Calculated properties

SrIr4Al2Si2 (P4/mmm) was studied in GGA-PBEsol, where its ρ equals 11.47 g/cm^3, its energy relative to competing phases equals 35 meV atom⁻¹ and its density of states at the Fermi energy equals 0.20 per eV per atom.

LiGa3Te5 (P213) was studied in r2SCAN+rVV10, where its ρ equals 5.40 g/cm^3, its energy relative to competing phases equals 26 meV atom⁻¹ and its crystal binding energy relative to isolated atoms equals 3.09 eV atom⁻¹.

Within r²SCAN, Fe2VGa (Fm-3m) is found to have a K0 of 159 GPa.

Ce3Zr9C8N4 (Pmm2) (face: (2 1 0)) was studied in r²SCAN, where its percentage of total facet area from the dominant form in the equilibrium morphology equals 59 % and its flatness of the crystal's equilibrium form equals 2.24.

Sr6PbZr(BO3)6 (R-3) was studied in r2SCAN+rVV10, where its E_f equals -3.02 eV atom⁻¹.

Within r²SCAN, Ta4TlTe2 (I4/mmm) is found to have a calculated bandgap of 0.00 eV.

Within r2SCAN+rVV10, Rb3TeF (Pm-3m) is found to have a magnetic moment of 0.00 Bohr magnetons per atom.

Within r²SCAN, YAsO (P4/nmm) is found to have a ρ of 5.42 g/cm^3, a crystal binding energy relative to isolated atoms of 5.78 eV atom⁻¹ and a density of states at the Fermi energy of 0.105 per eV per atom.

Cu4SiS4 (Pnma) was studied in HSE06, where its calculated smallest direct gap equals 2.13 eV.

Within RPBE against the same mixture relaxed again, IrPd2Al2Bi (P4/nmm) (compare: mixture) is found to have an energy above the competing-phase mixture (RPBE) of 36 meV atom⁻¹.

RbAg6Cl12 (R-3) was studied in r2SCAN+rVV10, where its modulus of rigidity equals 7 GPa and its Young's modulus of elasticity equals 20 GPa.

In experiments on LiGaSe2 (Pna21), the volume is 22.98 Å³/atom (diffraction). LGSe (LiGaSe2) (P-4m2) was studied in r2SCAN+rVV10, where its volume per atom equals 22.7 Å^3/atom.

Sr2PdHO2 (Immm) was studied in r2SCAN+rVV10, where its magnetic moment equals 0.00 Bohr magnetons per atom.

Within HSE06, Mg3Zn3Te3Se2S (P3m1) is found to have an E_f of -1.02 eV atom⁻¹.

Within HSE06, Ca3Ga2As2S2 (R-3m) is found to have a calculated bandgap of 0.95 eV.

Experiment gives ZnSiAs2 (I-42d) a smallest direct gap of 2.12 eV (300 K, reflectance spectra). ZnSiAs2 (P-42c) was studied in r²SCAN, where its calculated smallest direct gap equals 0.84 eV.

Ca4SnSiO4 (Pmn21) was studied in HSE06, where its calculated smallest direct gap equals 2.03 eV and its calculated fundamental gap including spin–orbit effects equals 1.79 eV.

Rh2BiTe (P-6m2) was studied in r²SCAN, where its volume per atom equals 20.5 Å^3/atom.

a (100)-oriented La3Tm2Ru2 surface (C2/c) was studied in r²SCAN, where its surface energy equals 0.73 J m-2.

Within an estimate of Ce³⁺'s light (r2SCAN+U ΔSCF and a learned potential's force constants, scaled to measurement), K3GdSc2O6 (C2/m) is found to have a predicted energy of the 5d–4f luminescence of Ce³⁺ of 1.79 eV.

Within r²SCAN, a neutral vacancy on the nickel sublattice in VWNiPt3 (Pmm2) is found to have a net moment change per monovacancy (ΔM_vac) of 0.04 μ_B.

ThZnAsN (P63mc) was studied in HSE06, where its calculated bandgap equals 1.07 eV.

Measurements on Fe3B (amorphous) find a Young's modulus of 175.5 GPa (293 K). Within r²SCAN, tetragonal triiron boride (I-4) is found to have a modulus of rigidity of 95 GPa and a Young's modulus of elasticity of 246 GPa.

lead hafnate (PbHfO3) (Pnma) was studied in r²SCAN, where its Wulff-shape surface energy Σγ_hkl A_hkl/ΣA_hkl equals 0.86 J m-2, its percentage of total facet area from the dominant form in the equilibrium morphology equals 63 %, its flatness of the crystal's equilibrium form equals 1.01, its elongation of the crystal's equilibrium form equals 1.01, its sphericity of the equilibrium crystal shape equals 0.84 and its formation energy of a 5-nanometer particle equals -2.646 eV atom⁻¹.